DFT results

Crystal & Space group & System & Method & Result & lab value \\
\hline
SiO2 & C2221 & - & GLLB-SC & calculated direct band gap 10.09 eV & SiO2 (P42/mnm): optical gap 8.75 eV (single crystal, 290 K, optical absorption threshold) \\
CuZnSe$_2$ & R3m & - & MACE-MPA-0 (machine-learned potential) & compression modulus 55 GPa & - \\
Mo$_3$S$_4$Te$_2$ & - & neutral sulfur vacancy (V$_\text{S}$) (site 3 of 4) in a sheet, 27 atoms per supercell & LDA & calculated largest spacing between adjacent energy levels near the Fermi level 0.511 eV; calculated E$_{LUMO}$ − E$_{HOMO}$ 0.511 eV & - \\
ellisite (Tl$_3$AsS$_3$) & - & - & WC & formation energy per atom -0.28 eV atom⁻¹ & - \\